{"formula": "zircon-type scandium orthovanadate", "sg": "I41/amd", "case": "at 2 GPa", "xc": "HISS", "volume [Å³ per atom]": 11, "experiment": "ScVO4 (I41/amd) at ambient pressure: volume 11.72 Å³/atom (diffraction)"}
{"formula": "monoclinic Nb2TaS6H3", "sg": "Cm", "xc": "r²SCAN+D3(BJ)", "volume [Å³ per atom]": 15}
{"formula": "AlGa2PSb2", "sg": "I-4m2", "xc": "SevenNet-l3i5 (machine-learned potential)", "volume [Å³ per atom]": 27}
{"formula": "rhombohedral ThOHF", "sg": "R-3m", "xc": "LDA", "volume [Å³ per atom]": 12}
{"formula": "tetragonal Al3Ru2", "sg": "I4/mmm", "case": "-4.5% biaxial strain in the (110) plane", "xc": "r2SCAN", "volume [Å³ per atom]": 13}
{"formula": "SnInBiSe", "sg": "P3m1", "xc": "rev-vdW-DF2", "volume [Å³ per atom]": 34}
{"formula": "orthorhombic CuNiPdHf", "sg": "Pmmm", "xc": "PET-OMat-S (machine-learned potential)", "volume [Å³ per atom]": 15}
{"formula": "Ba2GeI6", "sg": "R-3m", "xc": "LDA", "volume [Å³ per atom]": 42}